NbWS4 (space group Pmma), sheet, 2 layers by rev-vdW-DF2 -> E_vac − EF 6.15 eV
rock-salt NbC(001) slab, 11.1 Å thick by RPBE -> E_vac − EF 3.49 eV [experiment: NbC (Fm-3m): work function = 3.8 eV]
PdZnAl, (110) film, about 8 Å thick by optB86b-vdW -> E_vac − EF 4.21 eV
Al3As2Sb (space group I-4m2), (100) surface, 6.3 Å film by PBE (remark: doubtful) -> E_vac − EF 4.95 eV
Li2AgAl(110) slab (space group F-43m), 11.0 Å thick by PBE -> E_vac − EF 3.78 eV
ε-TaN(10-10) slab (space group P-62m), 15.1 Å thick by r2SCAN -> E_vac − EF 3.71 eV [experiment: TaN (phase not stated): work function = 4.3 eV (film, approximate, gate metal)]
B2 MnPd(110) slab, 8.7 Å thick by r2SCAN (remark: not the ground state) -> E_vac − EF 4.43 eV
ordered NiGe0.5Si0.5, (010) film, thickness: approx. 12 Å, indexing: ordered cell, substitution: Sn for outermost Ge by PBE -> E_vac − EF 4.13 eV
Ta (space group Im-3m), (110) surface, 7.0 Å film by PBE -> E_vac − EF 4.77 eV [experiment: work function = 4.74 eV (single crystal, (110) face, value recommended in a review of measurements)]
1T-CrTe2 (space group P-3m1), sheet, 2-layer stack by r²SCAN+rVV10 -> E_vac − EF 5.47 eV
WC-type NbN (space group P-6m2), (11-20) surface, 8.7 Å film by LDA -> E_vac − EF 4.35 eV [experiment: NbN (phase not stated): work function = 3.92 eV]
Ti2MoAl (space group Fm-3m), (110) surface, 4.4 Å film by PBE -> E_vac − EF 4.18 eV
WFeCo2P2(100) slab (space group Pmn2_1), 5.4 Å thick by PBEsol -> E_vac − EF 4.85 eV
orthorhombic WP2(010) slab, 22.3 Å thick by PBE -> E_vac − EF 4.96 eV
CuPt-type GaAs0.5Sb0.5(11-20) slab, 6.2 Å thick by PBEsol -> E_vac − EF 4.78 eV
CoPd3 (space group Pm-3m), (111) surface, 6.7 Å film by PBE -> E_vac − EF 4.96 eV